Relaxed structures from a DFT study of F on O's site in GeO2 (P3121)

They can include metastable forms and reference structures, such as a clean host or a free molecule. Learned potentials proposed many of the starting structures, and made any amorphous part.

A periodic cell (FGe24O47, charge -1), relaxed in r2SCAN with forces of up to 0.19 eV/Å left:
72
Lattice="-4.9875 -8.6387 0 -9.9751 0 0 0 0 -11.3487" pbc="T T T"
Ge -3.732 -6.302 -11.317
Ge -8.607 -6.15 -11.338
Ge -1.159 -1.905 -11.346
Ge -6.054 -1.986 -11.236
O -9.465 -4.648 -10.971
O -6.741 -0.399 -10.856
O -1.752 -0.316 -10.892
O -4.522 -4.834 -10.78
O -8.848 -7.299 -10.021
O -13.801 -7.376 -9.914
O -11.361 -2.947 -9.934
O -6.074 -2.864 -9.728
F -7.256 -5.113 -9.635
Ge -7.696 -8.51 -9.459
Ge -10.323 -4.294 -9.467
Ge -7.722 -0.031 -9.437
Ge -5.491 -4.525 -9.288
O -11.321 -5.652 -8.953
O -8.749 -1.375 -8.949
O -3.727 -1.196 -8.923
O -6.598 -7.99 -8.202
O -9.321 -3.954 -8.052
O -4.217 -3.961 -8.083
O -11.692 -8.286 -8.044
Ge -5.863 -6.417 -7.734
Ge -11.052 -6.715 -7.566
Ge -3.614 -2.39 -7.634
Ge -8.602 -2.429 -7.546
O -9.36 -6.934 -7.139
O -1.931 -2.603 -7.117
O -4.371 -7.057 -6.956
O -6.952 -2.732 -7.018
O -6.844 -5.916 -6.281
O -4.435 -1.72 -6.202
O -11.822 -6.061 -6.116
O -9.405 -1.728 -6.14
Ge -8.484 -6.234 -5.768
Ge -11.09 -1.966 -5.696
Ge -6.083 -1.994 -5.667
Ge -13.502 -6.303 -5.627
O -9.181 -4.706 -5.202
O -6.719 -0.431 -5.159
O -1.753 -0.4 -5.221
O -4.123 -4.711 -5.144
O -8.738 -7.297 -4.363
O -11.25 -3.025 -4.29
O -13.686 -7.322 -4.192
O -6.236 -3.039 -4.25
Ge -10.197 -4.355 -3.802
Ge -5.192 -4.377 -3.784
Ge -2.789 -0.034 -3.847
Ge -7.682 -0.039 -3.731
O -6.217 -5.743 -3.373
O -11.283 -5.635 -3.269
O -3.822 -1.372 -3.341
O -8.709 -1.373 -3.226
O -6.787 -8.335 -2.423
O -9.186 -3.981 -2.399
O -11.65 -8.285 -2.349
O -4.244 -3.984 -2.343
Ge -6.139 -6.776 -1.942
Ge -3.625 -2.393 -1.905
Ge -11.126 -6.677 -1.843
Ge -8.572 -2.437 -1.819
O -4.499 -7.062 -1.371
O -9.452 -6.872 -1.383
O -1.948 -2.609 -1.416
O -6.934 -2.728 -1.244
O -6.975 -5.989 -0.619
O -12.049 -6.003 -0.491
O -9.447 -1.715 -0.467
O -4.432 -1.684 -0.512
